With r2SCAN+U, we obtain for NaMnFeO4 in P-1, #2 (remark: the magnetic order is undecided) a maximum magnetic moment on an individual atom of 3.93 μB, a spontaneous magnetization of 0.28 T and an energy advantage of parallel spin alignment over the best alternative arrangement of -28 meV per magnetic atom.
Calculations on NiHfCl6 in R-3, #148 with r2SCAN+U yield a maximum magnetic moment on an individual atom of 1.70 μB, a spontaneous magnetization of 0.00 T and an energy advantage of parallel spin alignment over the best alternative arrangement of -2 meV per magnetic atom.
Calculations on Cu2MnSnTe4 in I-42m, #121 with DFT (r2SCAN) yield a maximum magnetic moment on an individual atom of 4.35 μB and a spontaneous magnetization of 0.00 T.
With r2SCAN+U, we obtain for CaVO3 in C2/c, #15 a maximum magnetic moment on an individual atom of 0.75 μB, a spontaneous magnetization of 0.00 T and an energy advantage of parallel spin alignment over the best alternative arrangement of -14 meV per magnetic atom.
Calculations on CrVS3 in R-3, #148 with r2SCAN+rVV10 yield a maximum magnetic moment on an individual atom of 2.65 μB, a spontaneous magnetization of 0.00 T and an energy advantage of parallel spin alignment over the best alternative arrangement of -12 meV per magnetic atom.
Calculations on Sr4CoO5 in P21/m with DFT (r2SCAN) yield a maximum magnetic moment on an individual atom of 2.30 μB, a spontaneous magnetization of 0.00 T and an energy advantage of parallel spin alignment over the best alternative arrangement of -77.9 meV per magnetic atom.
With r2SCAN+U, we obtain for Mn2Fe3VO8 in C2/m, #12 a maximum magnetic moment on an individual atom of 4.08 μB and a spontaneous magnetization of 0.53 T.
With r2SCAN+rVV10, we obtain for Cr2ReO6 in P42/mnm, #136 a maximum magnetic moment on an individual atom of 2.37 μB, a spontaneous magnetization of 0.89 T and an energy advantage of parallel spin alignment over the best alternative arrangement of 3 meV per magnetic atom. Experiment gives it an ordered moment of 1.63 μB (for Cr, 2 K, neutron powder diffraction).
With r2SCAN+U, we obtain for KCrSnO4 in Pm, #6 a maximum magnetic moment on an individual atom of 2.48 μB, a spontaneous magnetization of 0.00 T and an energy advantage of parallel spin alignment over the best alternative arrangement of -6 meV per magnetic atom.
Calculations on FeSbOF6 in Cc with PBE+U yield a maximum magnetic moment on an individual atom of 3.95 μB, a spontaneous magnetization of 0.00 T and an energy advantage of parallel spin alignment over the best alternative arrangement of -24 meV per magnetic atom.
Calculations on CoWN2 in P63/mmc, #194 with DFT (r2SCAN) yield a maximum magnetic moment on an individual atom of 2.43 μB and an energy advantage of parallel spin alignment over the best alternative arrangement of -11.1 meV per magnetic atom.
With DFT (r2SCAN), we obtain for WFe2 in P63/mmc a maximum magnetic moment on an individual atom of 2.66 μB, a spontaneous magnetization of 1.56 T, a magnitude of the spin polarization at the Fermi level of 10 % and an energy advantage of parallel spin alignment over the best alternative arrangement of 43 meV per magnetic atom.
Calculations on BaEuAl4O8 in P-31m, #162 with DFT (r2SCAN) (remark: the magnetic order is undecided) yield a maximum magnetic moment on an individual atom of 6.79 μB, a spontaneous magnetization of 0.43 T and an energy advantage of parallel spin alignment over the best alternative arrangement of 0.0 meV per magnetic atom.
With DFT (r2SCAN), we obtain for TiCuAu in Imm2, #44 a maximum magnetic moment on an individual atom of 0.57 μB, a spontaneous magnetization of 0.00 T, a magnitude of the spin polarization at the Fermi level of 0.0 % and an energy advantage of parallel spin alignment over the best alternative arrangement of -15 meV per magnetic atom.
Calculations on MnFe2GaN4 in I-42m, #121 with DFT (r2SCAN) yield a maximum magnetic moment on an individual atom of 3.16 μB, a spontaneous magnetization of 0.00 T and a magnitude of the spin polarization at the Fermi level of 0.0 %.
Calculations on MgMnNi2Si2 in P21/m, #11 with DFT (r2SCAN) yield a maximum magnetic moment on an individual atom of 3.59 μB, a spontaneous magnetization of 0.00 T, a magnitude of the spin polarization at the Fermi level of 0.0 % and an energy advantage of parallel spin alignment over the best alternative arrangement of -61 meV per magnetic atom.